Computed values

r2SCAN predicts that BaB$_2$SnO$_6$ [R$\bar{3}$, no. 148] (-0.5% biaxial strain in the (0001) plane) has a volume of 12.9 Å³ per atom. r2SCAN gives Zn$_5$S$_3$Te$_2$ [Imm2, no. 44] a volume of 22.8 Å³ per atom. PET-OMat-S (machine-learned potential) predicts that HfZrLiZn [P4mm, no. 99] has a volume of 18.3 Å³ per atom. PBEsol predicts that Ba$_2$CoGa [R3m, no. 160] has a volume of 33.1 Å³ per atom. mBEEF predicts that Mg$_3$AuGa$_3$Ge$_2$ [P$\bar{6}$2m, no. 189] has a volume of 18.1 Å³ per atom. PBEsol gives Bi$_2$SnO$_5$ [Cmc2$_1$, no. 36] a volume of 15.5 Å³ per atom. LDA gives full-Heusler MnCo$_2$Sn a volume of 12.5 Å³ per atom. Measurements on it find a volume of 13.57 Å³/atom (diffraction). MS-PBEl gives WVC2 [P-6] a volume of 10.6 Å³ per atom. rVV10 predicts that Y3BiS4Se2 [Pm] has a volume of 27.1 Å³ per atom. SevenNet-0 (machine-learned potential) gives Ba$_2$TiTaO$_6$ [Fm$\bar{3}$m, no. 225] a volume of 13.7 Å³ per atom. PET-OMat-S (machine-learned potential) gives SnS2 [I4/mcm] a volume of 23.0 Å³ per atom. BEEF-vdW gives InGaTe$_2$ [I4/mcm, no. 140] (-1.5% uniaxial strain along [100]) a volume of 32.5 Å³ per atom.